With r2SCAN+rVV10, we obtain for RbIrS2 (R-3m, rhombohedral) a mean atomic volume of 20.8 Å³ per atom.
Calculations on CaPtSb (Pnma, orthorhombic) with r²SCAN yield a mean atomic volume of 22.3 Å³ per atom.
Calculations on D019 Fe3Ge with r²SCAN yield a mean atomic volume of 12.2 Å³ per atom. When it is measured, the volume is 12.21 Å³/atom (diffraction).
With r2SCAN+rVV10, we obtain for Rb2Ag2SnTe4 (Fmm2, orthorhombic) a mean atomic volume of 33.2 Å³ per atom.
Calculations on MgHf2O5 (Cmcm, orthorhombic) with r²SCAN yield a mean atomic volume of 13.2 Å³ per atom.
Calculations on TlBi3O4Br2 (Amm2, orthorhombic) with r²SCAN yield a mean atomic volume of 21.3 Å³ per atom.
Calculations on CrVO4 (C2/m, monoclinic) with r2SCAN+U yield a mean atomic volume of 11.4 Å³ per atom. In the lab, CrVO4 (Cmcm) shows a volume of 11.38 Å³/atom (diffraction).
Calculations on Li2Zn2W2O9 (P-3c1) with r2SCAN+rVV10 yield a mean atomic volume of 10.6 Å³ per atom.
With vdW-DF3-opt2, we obtain for LiBa2Pd (P6_3/mmc, hexagonal) a mean atomic volume of 36.0 Å³ per atom.
With r²SCAN, we obtain for La5GaSn2 (I4/mcm) a mean atomic volume of 32.6 Å³ per atom.
With r²SCAN, we obtain for Sc6SbSe4 (C2/m, monoclinic) a mean atomic volume of 22.3 Å³ per atom.
With r²SCAN, we obtain for Ti6Ga2O (Fm-3m, cubic) a mean atomic volume of 14.7 Å³ per atom.